DFT results

SevenNet-l3i5 (machine-learned potential) gives BaB3C5 (Amm2) an average volume per atom of 14 A^3/atom.

Measurements on CaTiO3 (Pnma) at ambient pressure find a volume of 11.18 Å³/atom (diffraction). DFT-PBEsol gives cubic perovskite CaTiO3 (at a pressure of 8 GPa) an average volume per atom of 11 A^3/atom.

DFT (LDA) gives MoSSe (P-6m2) an average volume per atom of 18 A^3/atom.

DFT-PBEsol gives CuBi (P63/mmc) (ε_[1-100] = +2.4%, uniaxial) an average volume per atom of 21 A^3/atom.

DFT-PBEsol predicts that Cs3Rb (Fm-3m) has an average volume per atom of 102 A^3/atom.

PET-OMat-S (machine-learned potential) gives antifluorite Mg2Ge an average volume per atom of 22 A^3/atom.

DFT-PBE gives Pt2GeSi (Pmc21) an average volume per atom of 16 A^3/atom.

In the lab, unstrained NiO (Fm-3m) shows a volume of 9.11 Å³/atom (diffraction). DFT-PBE gives NiO (P42/mmc) (ε_[100] = +1%, uniaxial) an average volume per atom of 10 A^3/atom.

MACE-MPA-0 (machine-learned potential) predicts that NaCl-type HfC (ε_[001] = -1%, uniaxial) has an average volume per atom of 12 A^3/atom.

DFT-PBE gives NbSiC2 (P63mc) an average volume per atom of 12 A^3/atom.

PBE+D3 predicts that In3PAs2 (P3m1) (P3m1 order with 33% unlike pairs) has an average volume per atom of 28 A^3/atom.

Experimentally, Lu2Zn17 (R-3m) has a volume of 15.85 Å³/atom (diffraction). SevenNet-0 (machine-learned potential) gives Lu2Zn17 (R-3m) an average volume per atom of 16 A^3/atom.

DFT-r2SCAN predicts that Ni2AuGe (Fm-3m) (at a pressure of 3 GPa) has an average volume per atom of 13 A^3/atom.

EAM (force field) gives Co2PtNi2 (R3m) an average volume per atom of 12 A^3/atom.

DFT-PBE predicts that CoCuGeSi (Pm) (ε_[010] = -1.6%, uniaxial) has an average volume per atom of 14 A^3/atom.

DFT-PBEsol predicts that double perovskite Ba2LuTaO6 has an average volume per atom of 15 A^3/atom.

DFT-PBEsol gives Cd5SeTe4 (I4/mmm) an average volume per atom of 26 A^3/atom.

DFT-PBE gives KOs2S6 (Fd-3m) (at a pressure of 8 GPa) an average volume per atom of 21 A^3/atom.

DFT-PBE predicts that Bi2ScAlO6 (P4/mmm) has an average volume per atom of 12 A^3/atom.

DFT-r2SCAN gives Ge2SiC (P-4m2) an average volume per atom of 16 A^3/atom.

DFT-PBE gives InAlO3 (R32) (ε_biax = -3.6% in the (10-10) plane) an average volume per atom of 10 A^3/atom.

DFT-PBEsol gives PbHf2SiO8 (P2) an average volume per atom of 11 A^3/atom.

optB88-vdW predicts that Cd3HgZn2S6 (P3m1) has an average volume per atom of 24 A^3/atom.

DFT-PBEsol predicts that Pb2AlNbO6 (P4/mmm) (+3.6% biaxial strain in the (110) plane) has an average volume per atom of 13 A^3/atom.

DFT-PBEsol predicts that Ir2Cu (I4/mcm) has an average volume per atom of 13 A^3/atom.

SevenNet-l3i5 (machine-learned potential) gives Ca6MgTl (R-3m) (ε_biax = -1.5% in the (0001) plane) an average volume per atom of 34 A^3/atom.

DFT-PBEsol predicts that half-Heusler TiPtGe (ε_[001] = +2.4%, uniaxial) has an average volume per atom of 17 A^3/atom.

PBE+D3(BJ) gives W2Ta2S3Se5 (P3m1) an average volume per atom of 20 A^3/atom.

DFT (LDA) predicts that La2MoSbSe2 (P-4m2) (at a pressure of 3 GPa) has an average volume per atom of 24 A^3/atom.

DFT-PBEsol gives elpasolite Cs2NaYF6 (Fm-3m) an average volume per atom of 18 A^3/atom.

When InTe (Fm-3m) is measured, the volume is 29.22 Å³/atom (diffraction). PBE+D3(BJ) gives InTe (C2/m) an average volume per atom of 31 A^3/atom.

Measurements on unstrained SiC (P3m1) find a volume of 10.34 Å³/atom (diffraction). DFT-PBE gives 21R-SiC (R3m) (+0.8% biaxial strain in the (0001) plane) an average volume per atom of 11 A^3/atom.